Computed values

ordered W0.5Mo0.5N in Imm2, no. 44
functional: DFT-LDA
electronic density of states near the Fermi level (within about 0.2 eV): 0.521 states/eV per atom
mean Fermi velocity ⟨vF⟩: 5.883 10⁵ m/s

ordered Hf0.5Zr0.5Se2 in R-3m, no. 166, (11-20) slab, thickness t = 9.9 Å
functional: DFT (PBEsol)
electronic density of states near the Fermi level (within about 0.2 eV): 0.166 states/eV per atom

rocksalt niobium carbide
functional: r2SCAN meta-GGA
volume per atom: 11.2 Å³/atom
measured: volume = 11.16 Å³/atom (diffraction)

PbCdSSe in R3m, no. 160
functional: DFT (PBE)
hole effective mass mh* harmonically averaged over directions: 0.565 m₀

In3SbS4 in I-43m, no. 217
functional: HSE06@PBE
calculated bandgap: 1.31 eV

ordered W0.8Mo0.2N in P-6m2, no. 187, O atom occupying a N lattice site (site 1 of 3), site fraction 1/20
functional: DFT (PBEsol)
remark: doubtful
substitutional energy: 0.05 eV

ordered Sn0.5Ge0.5 in Pmma, no. 51, (001) slab, 6.3 Å thick hydrogen-passivated film
functional: DFT (PBE)
calculated smallest direct gap: 0.591 eV

TiCuAl4 in P4/nmm, no. 129
functional: DFT (PBE)
a-axis length: 4.038 Å
c lattice constant: 13.46 Å
ρ: 3.320 g/cm^3
average nearest-neighbor distance ⟨dNN⟩: 2.589 Å
shortest interatomic distance d_min: 2.482 Å

ordered Ta0.5Nb0.5Se0.5S0.5Te, atomically thin sheet
functional: DFT (PBE)
calculated bandgap: 0.00 eV

dichromium pentoxide in Pmmn, no. 59
functional: rev-vdW-DF2
remark: doubtful
E_form: -1.87 eV atom⁻¹

ordered GaSe0.5S0.5 in P3m1, no. 156, neutral Se monovacancy (site 1 of 2), 32-atom cell, μi = μi(pure element)
functional: r2SCAN+D3(BJ)
remark: doubtful: it includes the strain energy of another functional's geometry
E_form: 3.15 eV

ordered Ge0.5SiSn0.5C in Cm, no. 8, (010) slab, thickness t = 6.9 Å
functional: DFT (PBE)
electron affinity (EA): 4.42 eV

GeSi5 in P3m1, no. 156, neutral Ge monovacancy, in the germanium-rich limit, using a cell of 24 atoms
functional: WC
remark: doubtful: it includes the strain energy of another functional's geometry
E_form: 3.31 eV

CdHg4ZnSe6 in Cm, no. 8, (010) slab, thickness t = 6.4 Å
functional: r2SCAN meta-GGA
remark: doubtful: it includes the strain energy of another functional's geometry
specific surface energy: 0.23 J/m2

ordered ZnSi0.5Ge0.5P2 in I-4, no. 82
functional: TASK
hole effective mass mh* harmonically averaged over directions: 0.322 m₀

Zn, (0001) film, about 7 Å thick, with Ag for the outermost Zn
functional: PBEsol+SOC
work function Φ: 4.89 eV

ordered Hf0.5Zr0.5SiSe in Imma, no. 74
functional: DFT (PBEsol)
E_form: -1.13 eV atom⁻¹

ordered In0.8Ga0.2P0.4Sb0.6 in Cm, no. 8
functional: r2SCAN meta-GGA
E_form: -0.24 eV atom⁻¹

ordered In0.4Al0.6P0.6As0.4 in R3m, no. 160
functional: PET-MAD-S 1.6 (machine-learned potential)
incompressibility: 68 GPa

Mg2AgCuSb2 in R3m, Cd substituting for Cu, 1 in 4
functional: DFT (PBE)
substitutional energy: 0.85 eV

HfCoNiSi2 in I-4m2, (100) surface, 5.6 Å film
functional: RPBE
remark: doubtful: it includes the strain energy of another functional's geometry
specific surface energy: 2.32 J/m2

ordered Ga0.5Al0.5P in R3m, no. 160, (11-20) slab, thickness t = 5.8 Å
functional: DFT (PBE)
remark: doubtful: it includes the strain energy of another functional's geometry
specific surface energy: 0.90 J/m2

YGaO3 in R32, no. 155, neutral Ga monovacancy, 40-atom cell, μi = μi(pure element)
functional: DFT (PBE)
remark: doubtful: it includes the strain energy of another functional's geometry
E_form: 7.60 eV

ordered W0.4Mo0.6 in C2/m, no. 12, (110) slab, thickness t = 12.6 Å
functional: DFT (PBE)
electronic density of states near the Fermi level (within about 0.2 eV): 0.801 states/eV per atom